Calculated properties

Ag2GaCl6 (space group C2/c) was studied in r2SCAN+rVV10, where its atomic volume equals 23.8 Å3/atom.
monoclinic CsK<sub>2</sub>BiCl<sub>6</sub> (space group C2/c) was studied in r2SCAN+rVV10, where its atomic volume equals 30.8 Å3/atom. Measurements on it find a volume of 31.78 Å³/atom (diffraction).
trigonal Cs<sub>2</sub>LiAlCl<sub>6</sub> (space group P-3m1) was studied in r2SCAN+rVV10, where its atomic volume equals 26.1 Å3/atom.
Within r2SCAN meta-GGA, Li2CdP4O12 (space group Pnma) is found to have an atomic volume of 12.0 Å3/atom. Measurements on it find a volume of 11.89 Å³/atom (diffraction).
Within r2SCAN+rVV10, monoclinic SrLa<sub>2</sub>YSe<sub>4</sub> (space group P2/m) is found to have an atomic volume of 27.3 Å3/atom.
Within r2SCAN meta-GGA, SnP2O7 (space group Pa-3) is found to have an atomic volume of 14.2 Å3/atom. As measured, it has a volume of 14.04 Å³/atom (diffraction).
orthorhombic Zr<sub>3</sub>FeZn (space group Fmmm) was studied in r2SCAN meta-GGA, where its atomic volume equals 19.2 Å3/atom.
cubic CuAmF<sub>6</sub> (space group Fm-3m) was studied in r2SCAN meta-GGA, where its atomic volume equals 17.7 Å3/atom.
Within r2SCAN meta-GGA, tetragonal Sc<sub>6</sub>RuCu (space group I4/mmm) is found to have an atomic volume of 20.9 Å3/atom.
Within r2SCAN+rVV10, monoclinic La<sub>6</sub>Rh<sub>2</sub>IrTe<sub>3</sub> (space group C2/m) is found to have an atomic volume of 29.9 Å3/atom.
Within r2SCAN+U, monoclinic Na<sub>3</sub>ScCr<sub>2</sub>O<sub>6</sub> (space group C2/m) is found to have an atomic volume of 10.6 Å3/atom.
rhombohedral CaLa<sub>2</sub>HfO<sub>6</sub> (space group R3) was studied in r2SCAN meta-GGA, where its atomic volume equals 14.8 Å3/atom.
tetragonal Y<sub>5</sub>RhTe<sub>4</sub> (space group I4/mmm) was studied in r2SCAN+rVV10, where its atomic volume equals 27.9 Å3/atom.
orthorhombic HfAuZn<sub>2</sub> (space group Cmcm) was studied in r2SCAN meta-GGA, where its atomic volume equals 16.8 Å3/atom.
Within r2SCAN meta-GGA, Y3AgCd3Ga2 (space group P-62m) is found to have an atomic volume of 22.3 Å3/atom.
Within r2SCAN meta-GGA, orthorhombic CsRuOsO<sub>6</sub> (space group Imma) is found to have an atomic volume of 14.5 Å3/atom.